Simulation summary

Cd₂IrO₄ (space group P2/m, No. 10), cell parameters taken from Mn₂IrO₄; SevenNet-0 (machine-learned potential); G_H: 27.54 GPa; aggregate Young's modulus Y (VRH): 77.93 GPa; Hill-averaged Poisson ratio: 0.415; speed of sound (longitudinal, polycrystalline): 4.437 km/s; S-wave velocity of the polycrystalline material: 1.694 km/s; Debye characteristic temperature from elastic data: 250.6 K
CrNi₅ (space group P4/mmm, No. 123); MEAM (force field); G_H: 82.09 GPa; aggregate Young's modulus Y (VRH): 214.5 GPa; stiffness matrix element C11: 324.3 GPa; stiffness matrix element C12: 79.72 GPa; stiffness matrix element C13: 152.9 GPa; stiffness matrix element C33: 246.2 GPa
Zr₄MoN₄ (space group I4/m, No. 87); PET-OMAD-S (machine-learned potential); G_H: 116.8 GPa; aggregate Young's modulus Y (VRH): 297.3 GPa; stiffness matrix element C11: 377.2 GPa; stiffness matrix element C12: 185.1 GPa; stiffness matrix element C13: 87.29 GPa; stiffness matrix element C33: 484.4 GPa
Ni3Fe2Co (space group Cm); MACE-MPA-0 (machine-learned potential); G_H: 80.19 GPa; aggregate Young's modulus Y (VRH): 209.4 GPa; Hill-averaged Poisson ratio: 0.306; speed of sound (longitudinal, polycrystalline): 5.822 km/s; S-wave velocity of the polycrystalline material: 3.079 km/s; Debye characteristic temperature from elastic data: 456.0 K
Cs₂CdTiO₄ (space group I-4, No. 82); DFT-PBEsol; G_H: 11.60 GPa; aggregate Young's modulus Y (VRH): 32.17 GPa; stiffness matrix element C11: 94.14 GPa; stiffness matrix element C12: 29.80 GPa; stiffness matrix element C13: 43.60 GPa
Ba₂Cu₂PSbF₂ (space group P4mm, No. 99); SevenNet-l3i5 (machine-learned potential); G_H: 19.99 GPa; aggregate Young's modulus Y (VRH): 53.76 GPa; stiffness matrix element C11: 91.43 GPa; stiffness matrix element C12: 30.06 GPa; stiffness matrix element C13: 49.71 GPa; stiffness matrix element C33: 79.44 GPa
rock salt tin(II) sulfide; MACE-MPA-0 (machine-learned potential); G_H: 21.04 GPa; aggregate Young's modulus Y (VRH): 56.29 GPa; stiffness matrix element C11: 117.5 GPa; stiffness matrix element C12: 28.08 GPa; stiffness matrix element C44: 12.02 GPa; Hill-averaged Poisson ratio: 0.338; vs experimental value: SnS (Pnma): shear modulus 23.11 GPa (polycrystal, 97% dense, ultrasonic speeds), Young's modulus 39.6 GPa (ultrasonic pulse echo), Poisson's ratio 0.37 (ultrasonic pulse echo)
Nb4Al3Mo2 (space group P-3m1); MACE-MPA-0 (machine-learned potential); G_H: 42.28 GPa; aggregate Young's modulus Y (VRH): 118.3 GPa; stiffness matrix element C11: 247.4 GPa; stiffness matrix element C12: 175.5 GPa; stiffness matrix element C13: 145.3 GPa; stiffness matrix element C33: 331.5 GPa
Rh₂MnSe₆ (space group C2/m, No. 12); PET-OMat-S (machine-learned potential); G_H: 48.47 GPa; aggregate Young's modulus Y (VRH): 120.1 GPa; Hill-averaged Poisson ratio: 0.238; speed of sound (longitudinal, polycrystalline): 4.440 km/s; S-wave velocity of the polycrystalline material: 2.602 km/s; Debye characteristic temperature from elastic data: 322.3 K
Ce2Li2O2TeS (space group Imma); MACE-MPA-0 (machine-learned potential); G_H: 34.22 GPa; aggregate Young's modulus Y (VRH): 83.10 GPa; Hill-averaged Poisson ratio: 0.214; speed of sound (longitudinal, polycrystalline): 4.193 km/s; S-wave velocity of the polycrystalline material: 2.529 km/s; Debye characteristic temperature from elastic data: 312.9 K
Y2S2Se (space group Immm), on the lattice of Bi2S2Se; DFT-PBEsol; G_H: 24.32 GPa; aggregate Young's modulus Y (VRH): 59.42 GPa; Hill-averaged Poisson ratio: 0.222; speed of sound (longitudinal, polycrystalline): 4.331 km/s; S-wave velocity of the polycrystalline material: 2.589 km/s; Debye characteristic temperature from elastic data: 276.4 K
CsCaSbCl₆ (space group P312, No. 149); MACE-MPA-0 (machine-learned potential); G_H: 4.40 GPa; aggregate Young's modulus Y (VRH): 11.34 GPa; stiffness matrix element C11: 20.12 GPa; stiffness matrix element C12: 9.49 GPa; stiffness matrix element C13: 4.51 GPa; stiffness matrix element C33: 10.20 GPa